crystal & symmetry & system & theory & remark & result & lab value \\
\hline
trigonal WVCr$_2$N$_4$ & P3m1, no. 156 & - & SCAN & doubtful: the average over energy may be far from the value at the Fermi level itself, and can even change the other way & density of states within about 0.2 eV of the Fermi level 0.448 states/eV per atom & - \\
C3H9ClSi & P21/m & at 8 GPa & r2SCAN+D3(BJ)-ATM & - & electron effective mass 1.11 m_e & - \\
triclinic CH$_6$N$_3$O$_4$Re & P-1, no. 2 & pressure: 6 GPa & r2SCAN+D3(BJ) & - & volume 8.4 Å³/atom & CH6N3O4Re (P-1) at ambient pressure: volume = 10.30 Å³/atom (100 K, diffraction) \\
monoclinic Se & C2/c, no. 15 & - & rev-vdW-DF2 & - & electron effective mass 0.63 m_e & - \\
rhombohedral Bi$_2$CaS$_4$ & R-3m, no. 166 & - & r2SCAN+D3(BJ) & - & volume 25.3 Å³/atom & - \\
HfVSeTe3 & Pm & on the lattice of HfNbSeTe3 & EV93 & - & magnetic moment 0.22 μB/atom & - \\
trigonal In$_3$Au$_3$Ni$_3$Pd & P3m1, no. 156 & (0001)-plane biaxial strain: -2.4% & r²SCAN & - & density of states within about 0.2 eV of the Fermi level 0.481 states/eV per atom; energy relative to the unstrained cell 14.47 meV/atom; mean in-plane stress, positive in tension -5.649 GPa & - \\
orthorhombic Ni$_2$Si & - & ε_[010] = -1%, uniaxial & HSE06 & - & calculated band gap 0.00 eV & unstrained Ni2Si (Pnma): band gap = 0 eV (metallic, no gap) \\
monoclinic AgRu$_5$Nb$_4$ & C2/m, no. 12 & - & BEEF-vdW & - & volume 16.1 Å³/atom & - \\
GeH3Cl & Cmc21 & - & LDA & - & lowest optical phonon at the zone centre (negative if imaginary) 60.08 cm⁻¹ & - \\
trigonal Ni$_2$TiLaGe$_2$ & P-3m1, no. 164 & - & TM & doubtful: it includes the strain energy of another functional's geometry & formation energy -0.81 eV/atom & - \\
cubic CoRb$_3$H$_6$ & Fm-3m, no. 225 & (111)-plane biaxial strain: +2.4% & B1WC & - & onset of strong absorption (10 per μm) 5.595 eV; reflectance at 589 nm 7.939 %; refractive index at 589 nm 1.785; extinction coefficient at 589 nm 0.000; refractive index at 193 nm 2.156; extinction coefficient at 193 nm 1.427 & - \\